Computed values

compound; space group; case; functional; remark; result; observed
AlB2-type vanadium diboride; P6/mmm; -; HSE; -; formation energy per atom -0.80 eV per atom; formation enthalpy -203.9 kJ/mol (hexagonal)
AlB2-type HfB2; P6/mmm; -; B3LYP; -; "lattice constant a 3.144 Å; lattice constant c 3.530 Å"; a = 3.14, c = 3.47 Å (C32)
NiO (nickel(II) oxide); Fm-3m; -; B3LYP; -; optical dielectric constant 5.57; electronic permittivity 5.7 (experimental column of Table I)
rock-salt chromium mononitride; Fm-3m; -; optB86b-vdW; -; formation energy per atom -0.66 eV per atom; formation enthalpy -117.2 kJ/mol (298 K)
rock-salt NbC; Fm-3m; -; HSE; -; lattice constant a 4.452 Å; a = 4.47 Å (fcc, 298 K)
orthorhombic copper(II) telluride; -; -; LDA; -; volume per atom 21.2 Å3/atom; volume 21.37 Å³/atom (diffraction)
corundum-type V2O3; R-3c; -; HSE; -; Debye temperature (ΘD) 685 K; Debye temperature 621.3 K (α-Al2O3 type (trigonal), single crystal, 273 K, from elastic constants, from Hill average moduli, ultrasonic pulse)
BaB6 (barium hexaboride); Pm-3m; -; AM05; -; volume per atom 10.9 Å3/atom; volume 11.11 Å³/atom (diffraction)
Sn2P2Se6 (tin selenohypodiphosphate); P21/c; -; BLYP; it relaxed far from the starting structure; "lattice constant a 7.212 Å; unit cell dimension b 8.463 Å; lattice constant c 12.645 Å; β 123.85 °"; a = 6.808, b = 7.682, c = 11.667 Å (single crystal, 293 K, single-crystal X-ray diffraction, on the paper's own axes)
EuAuSb; P63/mmc; -; r2SCANh; -; total magnetic moment per atom 2.33 Bohr magnetons per atom; saturation moment per atom 2.273 μB (single crystal, in a saturating field, in the basal plane, Isothermal magnetization at 2 K)
Y5Si3; P63/mcm; -; r2SCAN+D3; -; "lattice constant a 8.419 Å; lattice constant c 6.354 Å"; a = 8.41, c = 6.344 Å
rhombohedral TiF3; R-3c; -; r2SCAN-L; -; "lattice constant a 5.315 Å; lattice constant c 13.831 Å"; a = 5.44, c = 13.61 Å (VF3 type)
spinel CdIn2O4; Fd-3m; on the r2SCAN structure; B3LYP; -; calculated minimum direct band gap 2.91 eV; -
C40 tantalum disilicide; -; -; optB86b-vdW; -; volume per atom 14.6 Å3/atom; volume 14.47 Å³/atom (diffraction)
zinc-blende mercuric telluride; -; -; rVV10; -; formation energy per atom -0.06 eV per atom; formation enthalpy -32.2 kJ/mol (cubic, 298 K)
GaBa2Se4; P21/c; -; r2SCAN+D3; -; "lattice constant a 13.226 Å; unit cell dimension b 6.439 Å; lattice constant c 20.654 Å; β 104.39 °"; a = 13.239, b = 6.431, c = 20.643 Å (single crystal, single-crystal X-ray diffraction, on the paper's own axes)